Computed values

Q: What does DFT (PBE) give for the scandium iron germanide ScFeGe (P6̄2m) ([0001] axis strained uniaxially by +1.6%)?
A: The cell length a is 6.450 angstrom, the unit cell dimension c is 4.029 angstrom, the crystal density is 5.951 g/cm^3, the average nearest-neighbor distance is 2.590 angstrom, the distance from iron to the closest atom in its first coordination shell is 2.484 angstrom and the first-shell Fe bond distance (max.) is 2.570 angstrom.
In experiments on unstrained ScFeGe (P-62m), a = 6.532, c = 3.874 Å (2 K, neutron powder diffraction).

Task: estimate the DFT-LDA result for manganese monoselenide (Pmc2₁).
Answer: cell length a 3.947 angstrom, lattice constant b 6.601 angstrom, unit cell dimension c 6.610 angstrom, crystal density 5.164 g/cm^3, average nearest-neighbor distance 2.399 angstrom and distance from selenium to the closest atom in its first coordination shell 2.399 angstrom
When MnSe (Fm-3m) is measured, the density is 5.45 g/cm³.

Q: What does DFT (PBE) give for the Pr-Ti-Fe compound PrTiFe₁₁ (Imm2)?
A: The cell length a is 4.698 angstrom, the lattice constant b is 8.591 angstrom and the unit cell dimension c is 8.583 angstrom.

Q: What does DFT (PBEsol) give for YSc2In3N6 (C2/m) (-0.8% uniaxial strain along [010])?
A: The cell length a is 10.39 angstrom, the lattice constant b is 4.596 angstrom, the unit cell dimension c is 6.564 angstrom, the crystal density is 6.795 g/cm^3, the average nearest-neighbor distance is 2.255 angstrom and the distance from yttrium to the closest atom in its first coordination shell is 2.298 angstrom.

Task: estimate the DFT (PBEsol) result for the Pt-Cu-Al compound PtCu₃Al₆ (Pm) ([001] axis strained uniaxially by -1%).
Answer: cell length a 5.028 angstrom, lattice constant b 4.169 angstrom, unit cell dimension c 7.095 angstrom, crystal density 6.114 g/cm^3, average nearest-neighbor distance 2.468 angstrom and distance from platinum to the closest atom in its first coordination shell 2.481 angstrom

Task: estimate the DFT (PBE) result for the Co-Pd-Pt-Cu compound Co₂PdPtCu₄ (P4mm) (-0.75% equibiaxial strain in (001)).
Answer: cell length a 2.663 angstrom, unit cell dimension c 14.29 angstrom, crystal density 11.04 g/cm^3, average nearest-neighbor distance 2.559 angstrom, distance from platinum to the closest atom in its first coordination shell 2.605 angstrom and first-shell Pt bond distance (max.) 2.695 angstrom

Task: estimate the DFT (PBEsol) result for the indium aluminum gallium oxide In₂AlGaO₆ (Cm) (-0.75% equibiaxial strain in (001)).
Answer: cell length a 12.83 angstrom, lattice constant b 3.178 angstrom, unit cell dimension c 6.000 angstrom, crystal density 5.847 g/cm^3, average nearest-neighbor distance 1.871 angstrom and distance from oxygen to the closest atom in its first coordination shell 1.765 angstrom

Task: estimate the PBE+D3(BJ) result for Mo2Se3Te (P3m1).
Answer: cell length a 3.331 angstrom, unit cell dimension c 12.97 angstrom, crystal density 7.416 g/cm^3 and average nearest-neighbor distance 2.561 angstrom

Task: estimate the DFT (PBEsol) result for heazlewoodite-type nickel subselenide.
Answer: cell length a 5.942 angstrom, unit cell dimension c 7.123 angstrom, crystal density 7.639 g/cm^3, average nearest-neighbor distance 2.339 angstrom, distance from selenium to the closest atom in its first coordination shell 2.339 angstrom and first-shell Se bond distance (max.) 2.366 angstrom
As measured, it has a = 6.028, c = 7.249 Å (single crystal, single-crystal X-ray diffraction) and a density of 7.2 g/cm³ (rhombohedral, pycnometer).

Q: What does r2SCAN meta-GGA give for GeSc₂Se₂Te₂ (I4̄m2)?
A: The cell length a is 5.777 angstrom, the unit cell dimension c is 10.99 angstrom, the crystal density is 5.213 g/cm^3, the average nearest-neighbor distance is 2.781 angstrom, the distance from germanium to the closest atom in its first coordination shell is 2.814 angstrom and the first-shell Ge bond distance (max.) is 2.891 angstrom.

Q: What does DFT (PBEsol) give for In4PAs2Sb (Cm)?
A: The cell length a is 14.40 angstrom, the lattice constant b is 4.342 angstrom, the unit cell dimension c is 7.521 angstrom, the crystal density is 5.464 g/cm^3, the average nearest-neighbor distance is 2.611 angstrom and the lattice angle β of the conventional cell is 100.1 deg.

Q: What does DFT (PBEsol) give for the barium hafnium oxide Ba₂HfO₄ (I4/mmm) ([001] axis strained uniaxially by -2%)?
A: The cell length a is 4.164 angstrom, the unit cell dimension c is 13.17 angstrom, the crystal density is 7.520 g/cm^3, the average nearest-neighbor distance is 2.221 angstrom, the distance from oxygen to the closest atom in its first coordination shell is 2.071 angstrom and the first-shell O bond distance (max.) is 2.082 angstrom.